Computed values

At the LDA level, A15 Ta$_3$Au (Pm$\bar{3}$n) shows a volume of 17.0 Å³ per atom. Measurements on it find a volume of 17.78 Å³/atom (diffraction). At the PBEsol+DMFT level, V$_2$TaSi$_2$ (P4/mbm) shows a largest lasting moment of a d shell in the paramagnet of 0.209 μB, a largest instantaneous moment of a d shell of 1.819 μB and a mass enhancement of the quasiparticles of 1.198. At the PET-OMat-S (machine-learned potential) level, AgInSeTe (R3m) shows a bulk modulus of 34 GPa. According to r2SCAN+SOC, Rb$_2$SnH$_6$ (P$\bar{3}$m1) has a volume of 16.0 Å³ per atom.